We ran PBE on rock-salt europium(II) telluride (No. 225) and found that its isotropic shear modulus is 23.3 GPa, its aggregate Young's modulus is 56.8 GPa, its isotropic Poisson's ratio is 0.218, its elastic stiffness constant C11 is 89.3 GPa, its elastic stiffness constant C12 is 5.8 GPa and its elastic stiffness constant C13 is 5.8 GPa. As measured, EuTe (Fm-3m) has a C11 of 93.6 GPa (77.6 K) and a C12 of 6.7 GPa (77.6 K).
When cubic boron monophosphide is calculated with PBE, the elastic stiffness constant C33 is 339 GPa, the elastic stiffness constant C44 is 184 GPa and the elastic stiffness constant C66 is 184 GPa. In experiments on BP (F-43m), the C44 is 160 GPa (zincblende, 298 K, Brillouin scattering).
When CsCl-type CsBr (Pm-3m) (on the r2SCAN+rVV10 structure) is calculated with HSE06, the theoretical bandgap energy is 5.78 eV. Experimentally, it has a band gap of 7.3 eV (CsCl type, mostly low-temperature values).
When Pb5(PO4)3Cl (P63/m) is calculated with r2SCAN+rVV10, the atomic volume is 14.9 Å^3/atom. In the lab, Pb5(PO4)3Cl (P63/m) shows a volume of 15.14 Å³/atom (diffraction).
We ran r2SCAN+D3 on α-arsenic(III) telluride and found that its atomic volume is 29.2 Å^3/atom. In experiments on As2Te3 (C2/m), the volume is 28.47 Å³/atom (diffraction).
When Mn2Nb Laves phase is calculated with r2SCAN+D4 (remark: in its own antiferromagnetic order), the magnetization M is 0.00 μ_B/atom.
When AlTi2C MAX phase is calculated with r2SCAN+D3, the magnetization M is 0.00 μ_B/atom.
We ran PBE0 on scheelite calcium tungsten oxide and found that its θ_Debye is 344 K. When CaWO4 (I41/a) is measured, the Debye temperature is 349.1 K (tetragonal, 293 K, from elastic constants, Hill average of single-crystal elastic constants).
When gamma′-Fe4N (Pm-3m) is calculated with r2SCAN+D3, the m_spin(Fe) is 3.11 μB. When it is measured, the ordered moment is 2.98 μB (E2_1 cubic, for Fe, 1a site).
When infinite-layer NiLaO2 is calculated with HSE06+D3, the E_f is -2.54 eV atom⁻¹.
When calcium silicon nitride (CaSiN2) (No. 61) is calculated with LDA, the E_f is -1.58 eV atom⁻¹.
We ran vdW-DF2 on NaCaB5O6(OH)6·5H2O (No. 2) and found that its E_f is -1.69 eV atom⁻¹.